Computed values

Measurements on NbSi2 (P6222) find a volume of 14.60 Å³/atom (diffraction). According to DFT-r2SCAN, NbSi<sub>2</sub> in Cmcm has a volume of 15.0 Å³ per atom.
According to DFT-r2SCAN, Nb<sub>16</sub>Sn<sub>5</sub>C<sub>12</sub>(0001) in P-6m2 has a work function of 5.11 eV.
According to r2SCAN+rVV10, Th<sub>2</sub>C in R-3m has a largest atomic moment of 0.04 μB, a magnetisation of 0.03 T and a size of the spin polarisation at Fermi level of 6 %.
At the r2SCAN+U level, Fe<sub>2</sub>Cr<sub>3</sub>O<sub>12</sub> in P-1 shows a net moment of 0.00 μB per atom.
According to the study of a defect (r2SCAN, against HSE06's band edges, with one trapped carrier's self-interaction removed), a Cd substitutional on In (Cd<sub>In</sub>) in InO in I4/mmm has a defect's formation energy in mid-gap, under the growth that favours it of 1.62 eV.
At the r2SCAN+U level, a neutral O vacancy in NiRh3O8 in Fmmm (O-rich) shows a defect formation energy of 0.57 eV.
At the r2SCAN+rVV10 level, Li<sub>5</sub>SbTe(100) in P4/mmm shows a surface energy of 0.56 J/m².
According to r2SCAN+rVV10, RbSeS in P-1 has a volume of 31.9 Å³ per atom.
According to DFT-r2SCAN, Mg<sub>2</sub>Zr<sub>2</sub>N in P-3m1 has a mean surface energy of the equilibrium shape of 1.16 J/m², a share of the equilibrium shape on its main form of face of 37 %, a flatness of the equilibrium shape of 1.61, an elongation of the equilibrium shape of 1, a sphericity of the equilibrium shape of 0.88 and a formation energy of a 5 nm particle of -0.615 eV per atom.
According to r2SCAN+rVV10, GeP<sub>2</sub>N<sub>4</sub> in Pna2<sub>1</sub> has a bulk modulus of 97 GPa.
At the DFT-r2SCAN level, Sc4Os3In in Cmmm shows a net moment of 0.00 μB per atom.
According to DFT-HSE06, HfSnN2 in R3m has a calculated least direct gap of 2.30 eV and a calculated band gap with spin-orbit coupling of 1.22 eV.
According to r2SCAN+D4, Bi2Ge3Se6 in P21/m has a volume of 26.4 Å³ per atom.
According to DFT-r2SCAN, Sc<sub>2</sub>GeS in R-3m has a bulk modulus of 86 GPa.
Experiment gives CO2 (solid, Pa-3) a Young's modulus of 13.12 GPa (80 K). According to r2SCAN+rVV10, CO<sub>2</sub> in R-3c has a shear modulus of 5 GPa and a Young's modulus of 12 GPa.
At the r2SCAN+rVV10 level, Cs<sub>3</sub>RbPtTe in Pmc2<sub>1</sub> shows an energy of formation of -0.65 eV per atom.